Computed values

| compound | symmetry | case | experiment | functional | remark | result |
|---|---|---|---|---|---|---|
| tetragonal BCu2GaTe4 | I-4, #82 | - | - | DFT-r2SCAN | - | calculated band gap 1.02 eV |
| tetragonal NaO2Y | I4_1/amd, #141 | - | NaO2Y (C2/c): volume = 13.62 Å³/atom (diffraction) | DFT (LDA) | - | V/N 13.0 Å^3/atom |
| hexagonal Al3Mo | P6_3/mmc, #194 | - | Al3Mo (Cm): volume = 15.11 Å³/atom (diffraction) | vdW-DF3-opt2 | - | V/N 15.2 Å^3/atom |
| tetragonal Mg3S4Sn | P4/mmm, #123 | +5.4% shear, axes [100] and [001] | - | DFT-HSE06 | without LO-TO splitting | highest Γ-point phonon frequency 319 cm^-1 |
| CdTlP3O6 | R3 | - | - | SevenNet-0 (machine-learned potential) | - | V/N 18.1 Å^3/atom |
| KLi2LaP2 | P-3m1 | - | - | DFT-PBEsol | - | average electron effective mass 0.94 m₀ |
| tetragonal NiRh4 | I4/m, #87 | 5 GPa | - | DFT-PBEsol | - | V/N 12.7 Å^3/atom |
| rhombohedral F6SrTi | R-3m, #166 | - | - | DFT-r2SCAN | without LO-TO splitting | highest Γ-point phonon frequency 633 cm^-1 |
| cubic AlNb6V | Pm-3, #200 | - | - | r²SCAN+D3(BJ)+SOC | - | N(E) within ~0.2 eV of EF 0.979 states/eV per atom |
| trigonal Cd2HgMgSe4 | P3m1, #156 | - | - | PET-MAD-S 1.6+D3(BJ) (machine-learned potential) | - | bulk modulus B0 50 GPa |
| tetragonal Ag4O3 | I4_1/amd, #141 | lattice parameters set to Cu4O3 values | - | DFT-PBEsol | - | N(E) within ~0.4 eV of EF 0.391 states/eV per atom |
| tetragonal PbS5Sr4 | I4/mmm, #139 | - | - | WC | - | V/N 26.7 Å^3/atom |
| tetragonal Au3Cu | I4/mmm, #139 | (100)-plane biaxial strain: -1.2% | - | DFT-PBEsol | - | wavenumber of the lowest-lying optical phonon at the Brillouin zone centre (negative if imaginary) 84.56 cm^-1 |
| rhombohedral MgRh5 | R32, #155 | (0001)-plane biaxial strain: +1.2% | - | DFT-PBEsol | without LO-TO splitting | highest Γ-point phonon frequency 337 cm^-1 |
| trigonal Mg2SSe3Zn2 | P3m1, #156 | [11-20] axis strained by +2%, remaining dimensions unchanged | - | DFT-r2SCAN | - | static relative permittivity 8.5 |
| monoclinic Ga2Ge3Lu2O14Si | C2/m, #12 | - | - | DFT-PBEsol | - | V/N 10.0 Å^3/atom |